Calculated properties

At the MACE-MPA-0 (machine-learned potential) level, InSbO2Te2 [Cmmm] shows a volume of 23.5 Å³ per atom.
According to SevenNet-l3i5 (machine-learned potential), Pb2ZrTiO6 [P4/mmm] has a volume of 13.8 Å³ per atom.
According to SevenNet-0 (machine-learned potential), GaAl [Pm-3m] has a volume of 17.6 Å³ per atom.
According to PBE, Ag5HgSbO6 [P-31c] (-3.6% isotropic strain within the (11-20) plane) has a volume of 14.7 Å³ per atom.
At the PBE level, TiS [P-6m2] shows a volume of 14.9 Å³ per atom. When TiS (R-3m) is measured, the volume is 14.86 Å³/atom (diffraction).
According to GFN1-xTB (tight binding), SnGeSi14 [P-42m] (-1.5% uniaxial strain along [100]) has a volume of 22.5 Å³ per atom.
According to PBE+D3(BJ), KPb2PCl2 [P-6m2] (at 2 GPa) has a volume of 27.4 Å³ per atom.
According to PBE+U, Mn3NiSiO7 [P63] has a volume of 11.1 Å³ per atom.
At the PBEsol level, HfWN2 [P-6m2] (+4.5% isotropic strain within the (0001) plane) shows a volume of 11.1 Å³ per atom.
According to PBE+D3(BJ), Mg4AsI5 [I4/mmm] has a volume of 32.7 Å³ per atom.
According to CHGNet 0.3.0 (machine-learned potential), rock-salt YAs [Fm-3m] has a volume of 24.8 Å³ per atom. In experiments on it, the volume is 24.21 Å³/atom (diffraction).
At the MACE-MPA-0 (machine-learned potential) level, Cd4SSeTe2 [P3m1] (+1.5% isotropic strain within the (0001) plane) shows a volume of 33.1 Å³ per atom.
At the PET-OMat-S (machine-learned potential) level, Mg2RuRhNi4C2 [I4/mmm] shows a volume of 11.8 Å³ per atom.
At the rigid-ion Morse (force field) level, MgCo3O4 [Pm] shows a volume of 12.0 Å³ per atom.
At the r2SCAN level, Cu3V2Sb4 [P63/mmc] (-0.75% uniaxial strain along [1-100]) shows a volume of 18.3 Å³ per atom.
According to SevenNet-l3i5 (machine-learned potential), Ni2GeSi [P21] has a volume of 12.3 Å³ per atom.
At the LDA level, defect chalcopyrite CdGa2Te4 [I-4] shows a volume of 30.1 Å³ per atom. In experiments on it, the volume is 31.32 Å³/atom (diffraction).
According to PET-OMat-S (machine-learned potential), CeFeCoGe2 [I-4m2] (+1% isotropic strain within the (001) plane) has a volume of 16.7 Å³ per atom.
According to r2SCAN, InAlO3 [P63/mmc] (+1.5% isotropic strain within the (0001) plane) has a volume of 11.1 Å³ per atom.
At the revTPSS level, Y2S2Te [I41md] shows a volume of 37.4 Å³ per atom.
At the LDA level, monoclinic Cr3Se4 [C2/m] (-2% uniaxial strain along [010]) shows a volume of 17.9 Å³ per atom.
At the PET-OMAD-S (machine-learned potential) level, Mg2ZnPAs [P3m1] shows a volume of 18.9 Å³ per atom.
At the PET-OMat-S (machine-learned potential) level, AgCuClBr [P3m1] shows a volume of 25.1 Å³ per atom.
At the PBEsol level, Sc2InAlO6 [R3] (+1% isotropic strain within the (0001) plane) shows a volume of 11.1 Å³ per atom.
At the PET-MAD-S 1.6 (machine-learned potential) level, Cd2V2O7 [C2/m] (-3.6% isotropic strain within the (001) plane) shows a volume of 13.7 Å³ per atom. In the lab, unstrained Cd2V2O7 (P-1) shows a volume of 12.79 Å³/atom (296 K, diffraction).
At the PBE level, CSi3 [P3m1] (uniaxially strained by -0.5% along [0001]) shows a volume of 14.8 Å³ per atom.
According to PBE, ZnHfF6 [Fm-3m] (-3.6% isotropic strain within the (110) plane) has a volume of 16.2 Å³ per atom.
According to PBE, Cd5ZnSSe5 [Pm] (uniaxially strained by +2.4% along [010]) has a volume of 28.3 Å³ per atom.
At the SevenNet-l3i5 (machine-learned potential) level, CdZnSSe [Pmm2] shows a volume of 24.8 Å³ per atom.
According to PBEsol, hcp Ru has a volume of 13.3 Å³ per atom. Measurements on it find a volume of 13.55 Å³/atom (diffraction).
At the PBEsol level, Li4LaNbN4 [P2/m] shows a volume of 11.1 Å³ per atom.
According to PET-MAD-S 1.6 (machine-learned potential), Al3NPSb [Cm] has a volume of 18.5 Å³ per atom.